First-principles data

BiF3 (bismuth trifluoride) (space group #62), (001) plane strained biaxially by -4.5%
functional: PBE
average volume per atom: 15 Å³ per atom
expt.: unstrained BiF3 (Fm-3m): volume = 12.10 Å³/atom (295 K, diffraction)

TiAl (titanium aluminide) (space group #166)
functional: PET-MAD-S 1.6 (machine-learned potential)
average volume per atom: 16 Å³ per atom

NaMnAsO4 (space group #62)
functional: PBE
remark: not the ground state
average volume per atom: 13 Å³ per atom
expt.: volume = 12.76 Å³/atom (diffraction)

CsKO (space group F-43m)
functional: PBE
average volume per atom: 27 Å³ per atom

orthorhombic SrCuO2, (001) plane strained biaxially by -1.5%
functional: PBE
average volume per atom: 14 Å³ per atom

Ti2Si3C5 (space group R3m)
functional: PBEsol
average volume per atom: 11 Å³ per atom

TaNb7N8 (space group #25), ε_[010] = +4.5%, uniaxial
functional: CHGNet 0.3.0 (machine-learned potential)
average volume per atom: 11 Å³ per atom

Sn2GeSiO8 (space group #35)
functional: PBE
average volume per atom: 11 Å³ per atom

3C-silicon carbide
functional: Vashishta (force field)
average volume per atom: 10 Å³ per atom
expt.: volume = 10.35 Å³/atom (diffraction)

PtNi3 (space group #12), ε_[001] = -0.5%, uniaxial
functional: PBE
average volume per atom: 12 Å³ per atom

LiYCr3O8 (space group #156)
functional: PBE+U
average volume per atom: 11 Å³ per atom

MoIr (space group #166)
functional: PET-OMat-S (machine-learned potential)
average volume per atom: 15 Å³ per atom
expt.: MoIr (Pmma): volume = 14.64 Å³/atom (diffraction)

Ti3MoCo2 (space group #42), ε_[100] = +3%, uniaxial
functional: EAM (force field)
average volume per atom: 15 Å³ per atom

GaSe (space group P63/mmc), +1% biaxial strain in the (11-20) plane
functional: PBE
average volume per atom: 22 Å³ per atom
expt.: unstrained GaSe (P-6m2): volume = 24.14 Å³/atom (diffraction)

BiScO3 (bismuth scandate) (space group #160)
functional: PET-OMat-S (machine-learned potential)
average volume per atom: 15 Å³ per atom
expt.: BiScO3 (C2): volume = 13.73 Å³/atom (diffraction)

CsNiSi3O8 (space group #5)
functional: PBE+U
average volume per atom: 16 Å³ per atom